Simulation summary

SevenNet-0 (machine-learned potential) predicts that CaSrHf$_{2}$O$_{6}$ [P4/mmm] has an average volume per atom of 14.0 A^3/atom.

PBE+D3(BJ) predicts that MgCdSTe [P3m1] (under biaxial strain of +1% in the (0001) plane) has an average volume per atom of 29.2 A^3/atom.

PBE+U predicts that MnGeVO$_{4}$ [I2$_{1}$2$_{1}$2$_{1}$] has an average volume per atom of 11.6 A^3/atom.

PET-MAD-S 1.6 (machine-learned potential) gives Al4LuYC4 [P4/m] an average volume per atom of 15.1 A^3/atom.

MACE-MPA-0 (machine-learned potential) gives CePdGa6 [P4/mmm] an average volume per atom of 19.3 A^3/atom.

PBEsol predicts that V$_{2}$RuFe [P4/mmm] has an average volume per atom of 12.3 A^3/atom.

PET-OMat-S (machine-learned potential) predicts that Zr$_{2}$MoRu$_{3}$Si$_{3}$ [Amm2] (uniaxial strain ε = -1% along [100]) has an average volume per atom of 15.3 A^3/atom.

rev-vdW-DF2 predicts that NbSn$_{3}$S$_{7}$Se [P3m1] has an average volume per atom of 22.6 A^3/atom.

r2SCAN+rVV10 predicts that Li$_{2}$BiSbS$_{4}$ [Pmma] has an average volume per atom of 20.5 A^3/atom.

SevenNet-0+D3(BJ) (machine-learned potential) gives ZnSc2S2Se2 [Cmm2] an average volume per atom of 25.7 A^3/atom.

PBEsol predicts that TiNbAlC [P$\bar{6}$m2] has an average volume per atom of 13.9 A^3/atom.

When TaVO5 (Pnma) is measured, the volume is 16.19 Å³/atom (diffraction). LDA predicts that TaVO$_{5}$ [Pm] has an average volume per atom of 11.9 A^3/atom.

TPSS gives MnNiP [P$\bar{6}$2m] an average volume per atom of 11.1 A^3/atom.

MACE-MPA-0 (machine-learned potential) gives Pb$_{2}$LaNbO$_{6}$ [C2/m] (under biaxial strain of -0.5% in the (010) plane) an average volume per atom of 15.8 A^3/atom.

PBE+D3(BJ) gives Sc$_{3}$InS$_{3}$Se$_{3}$ [R3m] an average volume per atom of 22.5 A^3/atom.

PBEsol predicts that CuPt-ordered InGaP$_{2}$ [R3m] has an average volume per atom of 22.7 A^3/atom.

r²SCAN gives Cd4S3Se [C2/m] an average volume per atom of 21.1 A^3/atom.

MACE-MPA-0 (machine-learned potential) gives VCoGe [P6$_{3}$/mmc] an average volume per atom of 12.4 A^3/atom.

MACE-MPA-0 (machine-learned potential) predicts that Pb$_{3}$Hg$_{2}$Te$_{5}$ [C2/m] (under biaxial strain of +1.2% in the (100) plane) has an average volume per atom of 33.7 A^3/atom.

r²SCAN predicts that CuInGeSe$_{4}$ [I$\bar{4}$] (under biaxial strain of -2% in the (001) plane) has an average volume per atom of 25.3 A^3/atom.

PET-OMat-S (machine-learned potential) gives HgZnTe$_{2}$ [P$\bar{4}$m2] an average volume per atom of 33.1 A^3/atom.

As measured, NdS (Fm-3m) has a volume of 22.92 Å³/atom (diffraction). MACE-MPA-0 (machine-learned potential) gives rock salt NdS an average volume per atom of 23.8 A^3/atom.

r²SCAN predicts that WGeSi [C2/m] (under biaxial strain of -2.4% in the (010) plane) has an average volume per atom of 13.8 A^3/atom.

Experimentally, AuGa2 (Fm-3m) has a volume of 18.57 Å³/atom (diffraction). rSCAN gives AuGa2 [Fm-3m] an average volume per atom of 19.0 A^3/atom.

Experiment gives InSb (F-43m) a volume of 33.98 Å³/atom (diffraction). PBE+D3(BJ) gives zinc blende InSb [F$\bar{4}$3m] an average volume per atom of 34.8 A^3/atom.

Experiment gives CsGeI3 (R3m) a volume of 42.79 Å³/atom (293 K, diffraction). MACE-MPA-0 (machine-learned potential) gives CsGeI3 [Pnma] an average volume per atom of 44.1 A^3/atom.

PBE+D3(BJ) gives TiMoS2Te2 [P3m1] an average volume per atom of 21.2 A^3/atom.

PBEsol gives In$_{2}$Ga$_{5}$N$_{7}$ [I$\bar{4}$m2] (under biaxial strain of +0.8% in the (001) plane) an average volume per atom of 12.5 A^3/atom.

Experiment gives unstrained Sb (R-3m) a volume of 29.99 Å³/atom (78 K, diffraction). vdW-DF-C09 predicts that rhombohedral Sb (under biaxial strain of -1% in the (10$\bar{1}$0) plane) has an average volume per atom of 30.5 A^3/atom.

PBEsol predicts that AlNb2Mo3Co7 [R3m] has an average volume per atom of 12.5 A^3/atom.

SevenNet-l3i5 (machine-learned potential) gives V$_{2}$TaMoSi$_{4}$ [Pmm2] (remark: doubtful: it relaxed to a cell whose proportions differ from the given one's by over 8%) an average volume per atom of 14.4 A^3/atom.

rigid-ion Morse (force field) predicts that MgZn$_{5}$O$_{6}$ [P3m1] (under biaxial strain of +1% in the (0001) plane) has an average volume per atom of 11.8 A^3/atom.